Calculations on CsSnF3 (cesium tin fluoride) (space group Pm-3m) with HSE06 hybrid DFT yield a calculated electronic band gap of 2.20 eV.

Calculations on cubic perovskite cesium magnesium chloride with r²SCAN+rVV10 yield a mean atomic volume of 25.6 A^3/atom.

Calculations on Li5AgAs2 (space group P-6m2) with HSE06 hybrid DFT yield a net magnetic moment μ of 0.00 μ_B/atom.

With r2SCAN meta-GGA, we obtain for Dy2PbSi2S8 (space group C2/c) an εs of 18.6.

With r2SCAN meta-GGA, we obtain for BaAuH (space group Cmcm) a mean atomic volume of 23.6 A^3/atom.

With r²SCAN+rVV10, we obtain for NdBr3 (neodymium bromide) (space group R-3) (remark: 4f moments left out) a net magnetic moment μ of 0.00 μ_B/atom.

Calculations on CaSiAsBr3 (space group P3m1) with r²SCAN+D3 yield a net magnetic moment μ of 0.00 μ_B/atom.

Calculations on the Sr-Bi compound Sr2Bi (space group I4/mmm) with r²SCAN+rVV10 yield a formation energy from the elements of -0.95 eV per atom.

Calculations on HfS2 (hafnium disulfide) (space group I41/amd) with r²SCAN+rVV10 (remark: without LO-TO splitting) yield a maximum zone-center phonon frequency (no LO-TO splitting) of 345 cm⁻¹. In the lab, HfS2 (1T, P-3m1) shows a highest zone-centre phonon of 337.4 cm⁻¹ (single crystal, 300 K, Raman scattering).

Calculations on La2HgS2Br4 (space group C2/m) (temperature: 300) with Boltzmann equation in PET-MAD, on a structure that the potential relaxed and DFT didn't yield a direction-averaged lattice thermal conductivity at 300 K from the phonon BTE with a machine-learning interatomic potential of 1.65 W m⁻¹ K⁻¹, a BTE-calculated κ_latt in the direction of easiest heat flow at 300 K (ML interatomic potential) of 2.25 W m⁻¹ K⁻¹, a MLIP-BTE phonon thermal conductivity at 300 K, minimised over all directions of 1.23 W m⁻¹ K⁻¹, a highest-to-lowest directional ratio of lattice thermal conductivity κl at 300 K obtained by solving the BTE with a machine learning potential (MLP) of 1.83, an isotopically pure mean κL at 300 K (MLIP, BTE) of 1.66 W m⁻¹ K⁻¹ and a MLIP-BTE average phonon linewidth normalized by frequency at 300 K of 2.5 %.

Calculations on ZnBr3Cl (space group Pmma) with r2SCAN meta-GGA yield an optical dielectric constant calculated with r2SCAN of 3.79.

Calculations on copper(I) bromide-IV with r²SCAN+D4 yield a formation energy from the elements of -0.30 eV per atom. In experiments on CuBr (F-43m), the formation enthalpy is -0.54423 eV/atom (298 K).

With r²SCAN+rVV10, we obtain for rhombohedral aluminum carbide a ρ of 2.99 g cm⁻³, an energy above the lowest-energy combination of other phases of -225 meV/atom and a cohesive energy (E_coh) of 5.67 eV per atom. In the lab, it shows a density of 3 g/cm³ (X-ray density, X-ray diffraction).

Calculations on RbTh2P3O12 (space group R-3c) with r2SCAN meta-GGA yield a net magnetic moment μ of 0.00 μ_B/atom.

Calculations on Lu2RuPd (space group Fm-3m) with r2SCAN meta-GGA yield a formation energy from the elements of -0.75 eV per atom.

With r²SCAN+rVV10, we obtain for SbF3 (antimony trifluoride) (space group C2221) a calculated electronic band gap of 5.07 eV. In experiments on SbF3 (Ama2), the optical gap is 4.3 eV (UV-vis-NIR absorption edge).